At the r²SCAN level, cubic Hf2C (Fd-3m, #227) shows an elastic shear modulus of 79.1 GPa and an elastic modulus (E) of 202 GPa.
According to GGA-PBEsol, Ti3Al (P63/mmc) has an elastic shear modulus of 63 GPa and an elastic modulus (E) of 162 GPa. Experiment gives it a shear modulus of 59 GPa and a Young's modulus of 151 GPa.
At the r2SCAN+rVV10 level, monoclinic Sn2Te5 (C2/m, #12) shows an elastic shear modulus of 11 GPa and an elastic modulus (E) of 29 GPa.
According to r²SCAN, monoclinic MgC2O4 (P21/c, #14) has an elastic shear modulus of 44 GPa and an elastic modulus (E) of 105 GPa.
According to r2SCAN+rVV10, monoclinic ZnHg2Se3 (Cc, #9) has an elastic shear modulus of 17 GPa and an elastic modulus (E) of 47 GPa.
According to r2SCAN+rVV10, FeAl2Se4 (P-3m1) has an elastic shear modulus of 20 GPa and an elastic modulus (E) of 50 GPa.
According to r²SCAN, trigonal Na2GeO6H6 (P-3, #147) has an elastic shear modulus of 21 GPa and an elastic modulus (E) of 52 GPa.
At the r²SCAN level, Cu2Ga2Te3Se (C2) shows an elastic shear modulus of 29 GPa and an elastic modulus (E) of 75 GPa.
According to r2SCAN+rVV10, tetragonal Cu2BaAs2 (I4/mmm, #139) has an elastic shear modulus of 31 GPa and an elastic modulus (E) of 81 GPa.
According to GGA-PBEsol, MnP-type WP has an elastic shear modulus of 131 GPa and an elastic modulus (E) of 334 GPa.
At the r2SCAN+rVV10 level, triclinic CsAs2Te4 (P1, #1) shows an elastic shear modulus of 5 GPa and an elastic modulus (E) of 13 GPa.
At the r²SCAN level, monoclinic UCaSr2O6 (P21/c, #14) shows an elastic shear modulus of 52 GPa and an elastic modulus (E) of 134 GPa.
At the r2SCAN+rVV10 level, triclinic SiAsSe (P-1, #2) shows an elastic shear modulus of 11 GPa and an elastic modulus (E) of 29 GPa.
At the r²SCAN level, hexagonal Al3Th (P63/mmc, #194) shows an elastic shear modulus of 46 GPa and an elastic modulus (E) of 117 GPa.
According to r²SCAN, NiAs-type TiSb (P63/mmc) has an elastic shear modulus of 48 GPa and an elastic modulus (E) of 122 GPa.
At the r2SCAN+rVV10 level, monoclinic AlCuSeS (Cc, #9) shows an elastic shear modulus of 34 GPa and an elastic modulus (E) of 91 GPa.
According to r2SCAN+rVV10, Ag7Sn (P-6m2) has an elastic shear modulus of 31 GPa and an elastic modulus (E) of 83 GPa.
At the r²SCAN level, tetragonal Ga2MgY2 (P4/mbm, #127) shows an elastic shear modulus of 45 GPa and an elastic modulus (E) of 111 GPa.
According to r2SCAN+rVV10, rhombohedral NbSr3NaO6 (R-3c, #167) has an elastic shear modulus of 59 GPa and an elastic modulus (E) of 149 GPa.
According to r²SCAN, trigonal La4CaSi3O13 (P-3, #147) has an elastic shear modulus of 54 GPa and an elastic modulus (E) of 141 GPa.
At the r2SCAN+rVV10 level, orthorhombic In2CuAsTe2 (Imm2, #44) shows an elastic shear modulus of 22 GPa and an elastic modulus (E) of 57 GPa.
According to r²SCAN, rhombohedral Hg4SeS3 (R3m, #160) has an elastic shear modulus of 14 GPa and an elastic modulus (E) of 39 GPa.
According to r²SCAN, Zn(SCN)2 (C2/m) has an elastic shear modulus of 10 GPa and an elastic modulus (E) of 26 GPa.
At the r2SCAN+U level, rhombohedral Mn3NiMgO8 (R-3m, #166) shows an elastic shear modulus of 74 GPa and an elastic modulus (E) of 184 GPa.
At the r²SCAN level, Y4HfN5 (I4) shows an elastic shear modulus of 138 GPa and an elastic modulus (E) of 331 GPa.
According to r²SCAN, monoclinic Ga3ZnSc3 (C2/m, #12) has an elastic shear modulus of 58 GPa and an elastic modulus (E) of 142 GPa.
At the r²SCAN level, tetragonal Ti3Sb (I4/mcm, #140) shows an elastic shear modulus of 61 GPa and an elastic modulus (E) of 154 GPa.
According to r²SCAN, Cu2Mn3TiS8 (R-3m) has an elastic shear modulus of 34 GPa and an elastic modulus (E) of 90 GPa.
According to r²SCAN, chalcopyrite GaLiSe2 has an elastic shear modulus of 20 GPa and an elastic modulus (E) of 50 GPa.
At the r²SCAN level, Sr2Zn3In (Cm) shows an elastic shear modulus of 23 GPa and an elastic modulus (E) of 57 GPa.
According to r²SCAN, monoclinic Al6Ag5 (C2/m, #12) has an elastic shear modulus of 28 GPa and an elastic modulus (E) of 77 GPa.
According to r2SCAN+rVV10, tetragonal Bi2LuO4Br (P4/mmm, #123) has an elastic shear modulus of 47 GPa and an elastic modulus (E) of 118 GPa.